{"formula": "CoFe8", "sg": "I4/mmm", "xc": "r²SCAN", "highest mode slope [cm-1/GPa]": 2.6, "highest mode Gruneisen parameter": 1.63, "least Gruneisen parameter of modes from 50 cm-1": 1.4, "bulk modulus [GPa]": 182}
{"formula": "Pt2PdZnO6", "sg": "Cmmm", "xc": "r²SCAN", "highest mode slope [cm-1/GPa]": 5.1, "highest mode Gruneisen parameter": 1.50, "least Gruneisen parameter of modes from 50 cm-1": 0.5, "bulk modulus [GPa]": 216}
{"formula": "Cu2SrO3", "sg": "Cmmm", "xc": "r²SCAN", "highest mode slope [cm-1/GPa]": 4.0, "highest mode Gruneisen parameter": 0.60, "least Gruneisen parameter of modes from 50 cm-1": -0.5, "bulk modulus [GPa]": 90}
{"formula": "NbAs", "sg": "P-6m2", "xc": "r²SCAN", "highest mode slope [cm-1/GPa]": 2.0, "highest mode Gruneisen parameter": 1.26, "least Gruneisen parameter of modes from 50 cm-1": 1.26, "bulk modulus [GPa]": 163, "observed": "NbAs (tetragonal, I41md): bulk modulus = 179.6 GPa (powder, 300 K, high-pressure XRD)"}